Computed values

Compound, Symmetry, Functional, Remark, Bulk/shear modulus ratio, Speed of sound (longitudinal) [km s⁻¹], Shear sound velocity [km s⁻¹], Mean sound velocity vm [km s⁻¹], T_Debye [K], Amorphous limit of the lattice thermal conductivity [W/mK], observed
Bi2Nb3S6, "P6_3/mcm, hexagonal", r²SCAN, "metallic, and in good metals electrons carry most of the heat", 2.70, 4.30, 2.14, 2.40, 252, 0.59, -
BiZnO2F, "P2_1/m, monoclinic", r2SCAN+rVV10, -, 2.02, 3.42, 1.87, 2.08, 255, 0.67, -
ScPt5Al, P4/mmm, r²SCAN, "metallic, and in good metals electrons carry most of the heat", 2.38, 4.46, 2.32, 2.59, 306, 0.80, -
V3Sb2, "C2/m, monoclinic", r²SCAN, "metallic, and in good metals electrons carry most of the heat", 1.03, 4.46, 2.90, 3.18, 357, 0.81, "V3Sb2 (Fe3Sn2-type, rhombohedral, R-3m): Debye temperature = 237 K (powder, calorimetric, specific heat)"
Ca4Ag3, "R-3m, rhombohedral", r²SCAN, "metallic, and in good metals electrons carry most of the heat", 3.13, 3.31, 1.57, 1.76, 172, 0.39, -
LaIrGeO, "P4/nmm, tetragonal", r²SCAN, "metallic, and in good metals electrons carry most of the heat", 2.05, 4.20, 2.28, 2.54, 286, 0.70, -
TiTe, "I4_1md, tetragonal", r²SCAN, "metallic, and in good metals electrons carry most of the heat", 1.62, 5.05, 2.94, 3.26, 351, 0.79, -
DyZn3, "Pnma, orthorhombic", r²SCAN, "metallic, and in good metals electrons carry most of the heat", 1.85, 4.13, 2.31, 2.58, 293, 0.71, -
KGdP4O12, "C2/c, monoclinic", r²SCAN, -, 1.18, 4.61, 2.90, 3.20, 402, 1.0, -
In2Ta2NbS6, "R32, rhombohedral", r²SCAN, "metallic, and in good metals electrons carry most of the heat", 1.27, 3.37, 2.09, 2.31, 243, 0.53, -
Cr2VO5, "I4_1/amd, tetragonal", r2SCAN+U, -, 2.45, 8.29, 4.26, 4.78, 623, 1.8, -
Co2(AsO4)(OH), "Pnnm, orthorhombic", r2SCAN+U, -, 2.49, 5.76, 2.95, 3.30, 429, 1.2, -
CuCr4S8, "F-43m, cubic", r²SCAN, "metallic, and in good metals electrons carry most of the heat", 1.93, 5.56, 3.08, 3.43, 393, 0.96, -
CoNi3, "Pmmn, orthorhombic", r²SCAN, "metallic, and in good metals electrons carry most of the heat", 2.59, 6.04, 3.05, 3.42, 464, 1.4, -
Ga3Al2P3S3, "Pmm2, orthorhombic", r²SCAN, -, 1.68, 5.76, 3.32, 3.68, 396, 0.90, -
In3AlAs4, "P-43m, cubic", r2SCAN+rVV10, -, 2.03, 4.51, 2.46, 2.75, 274, 0.59, -
CoNi2InC, "P4/mmm, tetragonal", r²SCAN, "metallic, and in good metals electrons carry most of the heat", 2.38, 5.93, 3.08, 3.45, 457, 1.3, -
Ba2Au2BiAs, "P-6m2, hexagonal", r2SCAN+rVV10, "metallic, and in good metals electrons carry most of the heat", 1.82, 3.21, 1.81, 2.01, 193, 0.39, -
Ag3Cr(NH3)6(CN)6·2H2O, P-1, r2SCAN+rVV10, -, 3.22, 3.46, 1.62, 1.83, 252, 0.80, -
Ca3Ni4Zn4, "I-43m, cubic", r²SCAN, "metallic, and in good metals electrons carry most of the heat", 2.53, 4.79, 2.44, 2.73, 311, 0.79, -
pyrochlore Sn2Nb2O7, -, r²SCAN, -, 1.78, 6.71, 3.80, 4.23, 527, 1.4, -
AgCoRhF6, "P312, trigonal", r2SCAN+U, -, 3.38, 3.96, 1.83, 2.06, 254, 0.73, -
CaLa3Mg, "C2/m, monoclinic", r²SCAN, "metallic, and in good metals electrons carry most of the heat", 1.71, 3.01, 1.72, 1.92, 173, 0.33, -
LaFeGe2, "P-1, triclinic", r²SCAN, "metallic, and in good metals electrons carry most of the heat", 1.99, 4.51, 2.47, 2.76, 301, 0.71, -
La2PdAl3, P63/mmc, r²SCAN, "metallic, and in good metals electrons carry most of the heat", 2.01, 4.66, 2.55, 2.84, 304, 0.70, -
Mg8RhAu2, "C2/m, monoclinic", r²SCAN, "metallic, and in good metals electrons carry most of the heat", 2.30, 4.27, 2.24, 2.50, 280, 0.68, -
Ca2Pt3O8, "R-3m, rhombohedral", r²SCAN, -, 2.85, 5.05, 2.47, 2.78, 350, 1.0, -
Ti2V4O9, P-3c1, r2SCAN+U, -, 2.18, 8.41, 4.49, 5.01, 686, 2.0, -
Sr2Ga7Al, "P-4m2, tetragonal", r²SCAN, "metallic, and in good metals electrons carry most of the heat", 1.82, 4.31, 2.43, 2.70, 292, 0.67, -
Ca2Ag3ZnAl4, "P-4m2, tetragonal", r²SCAN, "metallic, and in good metals electrons carry most of the heat", 2.75, 4.65, 2.30, 2.58, 282, 0.69, -
ScAsTe, Pnma, r²SCAN, -, 1.55, 4.74, 2.79, 3.09, 326, 0.72, -
TbNi4Cd, F-43m, r²SCAN, "metallic, and in good metals electrons carry most of the heat", 2.17, 4.87, 2.60, 2.91, 358, 0.96, -